Experiment gives FeSi (P213) a band gap of 0.04 eV (approximate, correlated semiconductor, low-temperature gap). Calculations on B20 iron monosilicide with PBE yield a calculated energy gap of 0.16 eV.
With HSE06@PBE, we obtain for Ga3PAs2 [Cm] (+1% uniaxial strain along [010]) a calculated energy gap of 1.27 eV.
When unstrained SiO2 (phase not stated) is measured, the band gap is 9.0 eV (indirect). Calculations on silica (SiO₂) [#5] ((001) in-plane biaxial strain of +2%, no out-of-plane cell relaxation) with LDA yield a calculated energy gap of 6.30 eV.
When Al0.75Ga0.25N (alloy, wurtzite, P63mc) is measured, the band gap is 5.25 eV (film, 300 K, deep-UV photoluminescence). Calculations on Al₃GaN₄ [#156] (pressure: 4.5 GPa) with LDA yield a calculated energy gap of 3.32 eV.
Experimentally, SiC (phase not stated) at ambient pressure has a band gap of 3.0 eV (indirect). Calculations on SiC [P3m1] (at 1.5 GPa) with HSE06@PBE yield a calculated energy gap of 2.66 eV.
Calculations on AgBiV₄O₁₂ [#2] with PBE yield a calculated energy gap of 1.50 eV.
Calculations on Cd₄PTe₂Br [#25] (under uniaxial strain of +2.4% in the [100] direction) with PBE yield a calculated energy gap of 0.35 eV.
Calculations on GaAl₂PAs₂ [#156] (pressure: 6 GPa) with GLLB-SC yield a calculated energy gap of 2.09 eV.
With PBEsol, we obtain for SnSi2O6 [C2] (+5.4% shear strain between [001] and [010]) a calculated energy gap of 3.27 eV.
With r2SCAN+D3(BJ), we obtain for CuMg [Pm-3m] (+1.5% shear strain between [001] and [110]) a calculated energy gap of 0.00 eV.
With HSE06@PBE, we obtain for PbSnO₂ [#99] a calculated energy gap of 1.12 eV.
Calculations on a two-dimensional (2D) nanosheet of Zr₂Pt₂S₄Te₃Se with PBE yield a calculated energy gap of 0.00 eV.
With rSCAN, we obtain for Li3Fe3NiO8 [R-3m] a calculated energy gap of 0.38 eV.
Experiment gives CdSe (P63mc) a band gap of 1.7 eV (bulk). Calculations on wurtzite CdSe [P63mc] with PBEsol yield a calculated energy gap of 0.53 eV.
With PBE+D3(BJ), we obtain for AlAsO4 [P3121] (+2% biaxial strain in the (0001) plane) a calculated energy gap of 3.74 eV.
Calculations on ScAlN₂ [#156] (pressure: 5 GPa) with PBE0 yield a calculated energy gap of 5.46 eV.